Computed values

| formula | symmetry | case | functional | remark | result | observed |
|---|---|---|---|---|---|---|
| copper tantalum selenide (Cu$_3$TaSe$_4$) | I$\bar{4}$2m, #121 | - | r2SCAN | - | average volume per atom 22 Å3/atom | - |
| Ir4Rh4Zn4Al3Ga | P-42m | - | r2SCAN | doubtful | density of electronic states g(E) within roughly 0.4 eV on either side of the Fermi level 0.275 states/eV per atom | - |
| Bi$_3$S$_3$O$_2$ | I4/mmm, #139 | - | HSE06+D3(BJ) | - | calculated E$_g$ 0.9 eV | - |
| zirconium tantalum carbide (ZrTa$_3$C$_4$) | C2/m, #12 | - | PBEsol | - | heat of formation -0.8 eV per atom | - |
| rubidium mercury fluoride (Rb$_2$HgF$_6$) | Fm$\bar{3}$m, #225 | lattice parameters set to Cs$_2$HgF$_6$ values | PBEsol | - | density of electronic states g(E) within roughly 0.2 eV on either side of the Fermi level 1.093 states/eV per atom | - |
| Pb$_2$Hg$_4$SSe$_5$ | P3m1, #156 | - | HSE06 | - | threshold energy for strong absorption (10 per micrometer) 1.969 eV; reflectivity at 589 nm 29.82 %; index of refraction at 589 nm 3.268; optical constant k at λ = 589 nm 0.641; index of refraction at 193 nm 1.856; optical constant k at λ = 193 nm 1.418 | - |
| NiIn2O4 | Fd-3m | spins alternating (001) planes | MVS | - | maximum site-projected spin moment 1.622 μ_B | - |
| Ta-Fe compound Ta$_5$Fe | P4/mmm, #123 | - | MACE-MPA-0 (machine-learned potential) | without LO-TO splitting | maximum zone-center phonon frequency (no LO-TO splitting) 214 cm-1 | - |
| cobalt gallium germanide (Co$_2$Ga$_2$Ge) | P$\bar{3}$m1, #164 | under biaxial strain of +2% in the (0001) plane, other dimensions fixed | r2SCAN | - | density of electronic states g(E) within roughly 0.2 eV on either side of the Fermi level 0.689 states/eV per atom; half-trace of the in-plane stress tensor (compression negative) 6.993 GPa | - |
| magnesium scandium manganese sulfide (Mg$_2$Sc$_3$MnS$_8$) | R$\bar{3}$m, #166 | at a pressure of 3 GPa | HSE12 | - | maximum site-projected spin moment 4.077 μ_B | - |
| Se | P21 | - | GW (G0W0 from r2SCAN) | - | calculated direct gap E$_g$,dir 0.919 eV | Se (P3221): smallest direct gap 1.95 eV (at an unstated temperature) |
| Ruddlesden-Popper Ba$_4$Zr$_3$S$_{10}$ | I4/mmm, #139 | - | PBEsol | - | conduction-band effective mass 0.24 m₀ | - |
| Ta-W-Mo compound TaW$_5$Mo | Fmm2, #42 | under biaxial strain of -4.5% in the (001) plane, other dimensions fixed | r2SCAN | - | ⟨d$_{NN}$⟩ 2.635 angstrom; shortest Ta nearest-neighbour distance 2.635 angstrom; first-shell Ta bond distance (max.) 2.762 angstrom | - |
| Rh-Pt-In-Sn compound Rh$_2$Pt$_4$In$_7$Sn | Pm, #6 | uniaxial strain ε = +1.6% along [100] | r2SCAN+SOC | - | density of electronic states g(E) within roughly 0.4 eV on either side of the Fermi level 0.479 states/eV per atom | - |
| Ir-Ga compound Ir$_8$Ga | I4/mmm, #139 | - | MACE-MPA-0 (machine-learned potential) | - | incompressibility 368 GPa | - |
| magnesium lutetium oxide (Mg$_2$Lu$_2$O$_5$) | P6$_3$/mmc, #194 | - | PBEsol | - | calculated E$_g$ 2.6 eV | - |
| β-SrGeP$_2$O$_8$ | - | - | AM05 | doubtful: it includes the strain energy of another functional's geometry | heat of formation -2.3 eV per atom | - |
| titanium tantalum germanide (TiTa$_5$Ge$_3$) | R3, #146 | -0.8% (0001) biaxial strain | HISS | - | density of electronic states g(E) within roughly 0.2 eV on either side of the Fermi level 0.298 states/eV per atom; energy relative to the unstrained structure 1.138 meV/atom; half-trace of the in-plane stress tensor (compression negative) -1.375 GPa | - |
| Ga$_2$BNAs$_2$ | P3m1, #156 | - | vdW-DF2 | - | heat of formation 0.1 eV per atom | - |
| CdZrSi$_2$O$_7$ | C2, #5 | - | DD-r2SCANH | - | calculated direct gap E$_g$,dir 7.000 eV | - |
| La-Rh-Cd compound La$_2$Rh$_3$Cd | R$\bar{3}$m, #166 | lattice parameters set to La$_2$Rh$_3$Zn values | HSE06 | - | calculated E$_g$ 0.0 eV | - |
| PtVGeSi | P4mm | on the lattice of PtNiGeSi | r2SCAN | - | ⟨d$_{NN}$⟩ 2.396 angstrom; average nearest-neighbor distance at the 6-coordinate V site 2.522 angstrom | - |
| VCoGe2 | P4/nmm | - | HISS | - | average volume per atom 13 Å3/atom | - |
| lanthanum aluminum tantalum oxide (LaAlTa$_2$O$_8$) | I$\bar{4}$, #82 | - | mBEEF | - | conduction-band effective mass 1.57 m₀ | - |
| C$_3$H$_{12}$InN | R3m, #160 | - | M06 | - | calculated E$_g$ 6.4 eV | - |
| tantalum sulfide (TaS) | P6$_3$/mmc, #194 | - | r2SCAN+rVV10 | - | density of electronic states g(E) within roughly 0.2 eV on either side of the Fermi level 0.579 states/eV per atom; Fermi-surface average of v$_F$ 6.509 10⁵ m/s | - |
| In$_2$Ga$_3$P$_4$Sb | R3m, #160 | - | MS-PBEl | doubtful: the cell isn't fully relaxed | heat of formation -0.2 eV per atom | - |
| Nb-Mo-Co compound NbMoCo$_6$ | P4/mmm, #123 | - | MACE-MPA-0 (machine-learned potential) | - | C$_{44}$ 130.5 GPa; ν$_H$ 0.290; polycrystalline longitudinal elastic wave velocity v$_l$ 6.028 km/s; transverse elastic wave velocity in the polycrystal 3.279 km/s; θ$_D$ from elastic constants 475.0 K | - |
| PbFI | - | two-dimensional crystal | r2SCAN | doubtful | hole effective mass m$_h$* harmonically averaged over directions 0.507 m₀ | - |
| rhombohedral P | - | -3% (0001) biaxial strain | LDA | - | density of electronic states g(E) within roughly 0.2 eV on either side of the Fermi level 0.210 states/eV per atom; Fermi-surface average of v$_F$ 7.461 10⁵ m/s | - |
| Sn$_2$Si$_4$GeC | Pm, #6 | - | vdW-DF3-opt1 | - | density of electronic states g(E) within roughly 0.2 eV on either side of the Fermi level 0.112 states/eV per atom | - |
| CrB-type YSi | - | +2.25% shear, axes [001] and [010] | r2SCAN | - | ⟨d$_{NN}$⟩ 2.716 angstrom; shortest Y nearest-neighbour distance 2.949 angstrom; first-shell Y bond distance (max.) 3.131 angstrom | - |